We ran DFT (PBEsol) on a (10-10)-oriented surface of CoCu in #194 (4.3 Å thick film) (remark: doubtful: the average over energy may be far from the value at the Fermi level itself, and can even change the other way) and found that its density of states within about 0.2 eV of the Fermi energy is 0.906 states/eV per atom and its spin polarization P close to the Fermi level is -61.17 %.
When a (110)-oriented surface of vanadium in #229 (12.7 Å thick film) is calculated with DFT (PBEsol), the density of states within about 0.2 eV of the Fermi energy is 1.692 states/eV per atom.
When Mg$_2$O$_4$SnZn in #123 is calculated with RPBE, the density of states within about 0.4 eV of the Fermi energy is 0.104 states/eV per atom.
As measured, ZnO (P63mc) has an electron affinity of 4.17 eV (conduction band minimum relative to vacuum). We ran HSE06@PBE on a (110)-oriented surface of B3 zinc oxide (8.0 Å thick film) and found that its EA is 4.51 eV.
When a sheet of BaSnPCl in R3m (4 layers) is calculated with optB88-vdW, the cleavage energy E$_{cl}$ is 0.46 J/m2.
We ran DFT (PBEsol) on the (11-20) surface of CdZnTe2 in R3m (6.6 Å film) and found that its E$_{surf}$ is 0.30 J/m2.
When a (11-20)-oriented surface of C$_3$GePb$_4$ in #156 (9.8 Å thick film) is calculated with PET-MAD-S 1.6 (machine-learned potential), the E$_{surf}$ is 0.66 J/m2.
We ran PBE0@PBE on a (10-10)-oriented surface of CdPbS$_2$ in #166 (5.8 Å thick film) and found that its calculated E$_{gap}$ is 2.53 eV.
We ran DFT (PBE) on a (11-20)-oriented surface of InN$_4$ScY$_2$ in #166 (6.8 Å thick film) and found that its EA is 2.56 eV.
We ran rSCAN on a S atom occupying a Cl lattice site in potassium hexachloropalladate(IV) in #225 (S doping level: 16.7%) and found that its total magnetization of the cell is 1 μB and its maximum local spin moment is 0.542 μB.
When the (010) surface of Ni2PI in Cm (7.4 Å film) is calculated with DFT (PBE), the E$_{vac}$ − E$_F$ is 5.03 eV.
We ran DFT (PBE) on a neutral native Ga interstitial in AsGaInP in #1 (24 atoms per supercell, pure elements as reference) (remark: doubtful: it includes the strain energy of another functional's geometry) and found that its E$_f$ is 2.46 eV.
When a (100)-oriented surface of BLaNNi in #129 (5.6 Å thick film) is calculated with DFT (PBEsol) (remark: doubtful: it includes the strain energy of another functional's geometry), the E$_{surf}$ is 1.94 J/m2.
When a neutral Cu interstitial in rhombohedral Al4C3 in R-3m (28-atom cell) is calculated with DFT (PBE), the greatest distance moved by any host atom is 0.233 Å.
We ran MACE-MPA-0 (machine-learned potential) on a (010)-oriented surface of CoSiV in #62 (5.3 Å thick film) and found that its E$_{surf}$ is 2.65 J/m2.
Experiment gives FeB (Pnma) an ordered moment of 1.1 μB (for Fe, 4 K, magnetisation). When B27 iron monoboride is calculated with DFT (PBE), the density of states within about 0.2 eV of the Fermi energy is 0.788 states/eV per atom, the spin polarization P close to the Fermi level is -68.34 % and the maximum local spin moment is 1.232 μB.
We ran DFT (PBEsol) on C$_3$Hf$_2$Ti in #164 and found that its lattice constant a is 3.193 Å and its lattice parameter c is 7.788 Å.
We ran MACE-MPA-0 (machine-learned potential) on a N atom occupying an O lattice site (next to 4 Y) in lanthanum yttrium oxide in #164 (1/18 substitution) and found that its ΔE$_{sub}$ is 4.81 eV.
We ran DFT (PBEsol) on a neutral missing Bi atom in AlBiNi$_6$ in #123 (supercell size: 32 atoms) and found that its total magnetization of the cell is 3.99 μB and its maximum local spin moment is 0.252 μB.
When a (010)-oriented surface of GeSi in #44 (6.5 Å thick hydrogen-passivated film) is calculated with hybrid DFT (HSE06), the calculated smallest direct gap is 1.813 eV.
When a (100)-oriented surface of theta-alumina in #12 (11.4 Å thick film) is calculated with DFT (LDA), the IP is 7.19 eV.
When AgTeTl in #62 is calculated with DFT (r2SCAN), the calculated smallest direct gap is 0.985 eV.
When a (101) film of silver(II) oxide (~8 Å thick) is calculated with DFT (LDA), the E$_{vac}$ − E$_F$ is 5.85 eV.
When Hf$_3$Ti in #44 is calculated with DFT (PBE), the V/N is 21.2 Å3/atom.